cubic Rh1 Ru1 Zn2 (space group No. 225); GGA-PBEsol; elastic Debye temperature 369.3 K
Rb5LiS6 (space group Amm2); r²SCAN (remark: doubtful: it includes the strain energy of another functional's geometry); energy of formation -1.0 eV/atom
orthorhombic Ge1 Ni2 Si1 (space group No. 31); PET-OMat-S (machine-learned potential); volume 13 Å³/atom
tetragonal Co2 Fe3 (space group No. 139), +0.75% biaxial strain in the (001) plane; MEAM (force field); volume 12 Å³/atom
TaNbS3Se (space group P3m1); PBE+D3(BJ); energy of formation -1.1 eV/atom
tetragonal Br1 Cl1 In1 Tl1 (space group No. 99); GGA-PBEsol; volume 28 Å³/atom
orthorhombic N2 Nb1 Ta1 (space group No. 38); r²SCAN; density of states within about 0.4 eV of the Fermi level 0.158 states/eV per atom
monoclinic Cl1 Cu4 I3 (space group No. 8), at 0.5 GPa; GGA-PBEsol; mean electron mass 0.18 m_e
4H-SiC (space group P63mc), -2.4% biaxial strain in the (0001) plane; HSE06@PBE; calculated band gap 3.0 eV; vs measured: unstrained SiC (4H, P63mc): band gap = 3.2 eV (scanning tunnelling spectroscopy)
monoclinic Hf1 Pd1 Si1 Zr1 (space group No. 6); PET-MAD-S 1.6 (machine-learned potential); energy of formation -0.7 eV/atom
hexagonal Ba1 H1 Sc1 Si1 (space group No. 187); PET-OMat-S (machine-learned potential); shear modulus (Hill average) 25.79 GPa; Young's modulus (Hill average) 64.94 GPa; Poisson's ratio (Hill average) 0.259; longitudinal speed of sound in a polycrystal 4.533 km/s; transverse speed of sound in a polycrystal 2.584 km/s; elastic Debye temperature 301.9 K
trigonal Ge7 Pb5 (space group No. 143); GGA-PBE; volume 31 Å³/atom
cubic perovskite CsCdF3 (space group Pm-3m), +1.2% shear strain between [001] and [110]; GGA-PBE (remark: without LO-TO splitting); top optical phonon 336 cm-1
rhombohedral sodium bismuthate (space group No. 161); GGA-PBE (remark: doubtful); hole mass (harmonic mean over directions) 6.909 m_e
FeTaTe4 (space group P2/m); LDA; net moment 0.1 μB/atom
orthorhombic O4 Ti1 W1 (space group No. 65), +2% biaxial strain in the (010) plane, other dimensions held; r²SCAN; density of states at the Fermi level 0.672 states/eV per atom